{"compound": "(11-20) CdMgS2 surface", "space_group": "#156", "system": "t_film = 6.1 Å", "method": "DFT-LDA", "E_vac − E_CBM [eV]": 4.0}
{"compound": "CdB4Sn", "space_group": "#47", "system": "substitutional aluminum impurity at the cadmium site (Al_Cd), 1 of 4 replaced", "method": "optB88-vdW", "electronic density of states near the Fermi level (within about 0.4 eV) [states/eV per atom]": 0.266}
{"compound": "theta-Al2Cu", "space_group": "I4/mcm", "method": "r²SCAN+D3(BJ)", "electronic density of states near the Fermi level (within about 0.2 eV) [states/eV per atom]": 0.320}
{"compound": "Mg2PCl", "space_group": "P-6m2", "system": "O substituting for Cl, 1 in 8", "method": "DFT (PBEsol)", "lattice parameter a [angstrom]": 4.432, "unit cell dimension c [angstrom]": 5.143, "doped-site bond distance d_avg, averaged over the 5 nearest neighbours [angstrom]": 2.141, "change in cell volume per atom [%]": -2.527}
{"compound": "(100) TiNiGe2 surface", "space_group": "#31", "system": "t_film = 9.7 Å", "method": "optB88-vdW", "calculated band gap Eg [eV]": 0.0}
{"compound": "In4P2AsSb", "space_group": "Cm", "method": "DFT (PBEsol)", "remark": "doubtful", "G_VRH [GPa]": 26.55, "Young's modulus (Voigt–Reuss–Hill average) [GPa]": 68.75, "Poisson's ratio νH in the Hill approximation": 0.295, "Vickers hardness (empirical model) [GPa]": 4.009, "longitudinal sound velocity vl (polycrystalline) [km/s]": 4.162, "isotropic aggregate VS [km/s]": 2.244}
{"compound": "InGaPAs", "space_group": "#25", "system": "in-plane biaxial strain of -1%, (100)-oriented, i.e. {100} in the tetragonal setting", "method": "DFT-LDA", "calculated energy separation between the highest filled and lowest empty states [eV]": 0.053}
{"compound": "(11-20) In4AlP3As2 surface", "space_group": "#160", "system": "t_film = 8.3 Å", "method": "DFT (PBEsol)", "surface energy γ [J/m^2]": 0.6}
{"compound": "hcp Cd", "space_group": "P63/mmc", "system": "(0001) surface, 15.9 Å film", "method": "DFT (PBEsol)", "surface energy γ [J/m^2]": 0.3, "experimental value": "Cd (phase not stated): mean surface energy = 0.67 J/m² (573 K)"}
{"compound": "(001) scheelite-type ZrSiO4 surface", "system": "t_film = 5.2 Å", "method": "DFT (PBEsol)", "calculated band gap Eg [eV]": 4.2, "experimental value": "bulk ZrSiO4 (I41/amd): band gap = 7.1 eV (estimate from synchrotron-excited luminescence spectra)"}
{"compound": "Sb2SeTe2", "space_group": "#6", "system": "two-dimensional (2D) nanosheet, number of layers: 1", "method": "MACE-MPA-0+D3(BJ) (machine-learned potential)", "ΔEf [eV per atom]": -0.1}
{"compound": "Ca2NH", "space_group": "P-3m1", "system": "(10-10) surface, 9.0 Å film", "method": "HSE06@PBE", "calculated band gap Eg [eV]": 2.2}
{"compound": "SnGe2", "space_group": "P3m1", "system": "neutral Sn vacancy (site 2 of 2), 24-atom cell, Sn-rich", "method": "r2SCAN meta-GGA", "E_f [eV]": 2.1}
{"compound": "Ni2GeSi", "space_group": "P21/m", "method": "r2SCAN meta-GGA", "calculated band gap Eg [eV]": 0.0}
{"compound": "ScAl", "space_group": "R-3m", "method": "DFT (PBE)", "electronic density of states near the Fermi level (within about 0.4 eV) [states/eV per atom]": 0.484}
{"compound": "Ni3TeO6", "space_group": "#146", "method": "DFT (PBEsol)", "lattice parameter a [angstrom]": 5.068, "unit cell dimension c [angstrom]": 13.75, "experimental value": "a = 5.106, c = 13.762 Å (295 K, X-ray powder diffraction)"}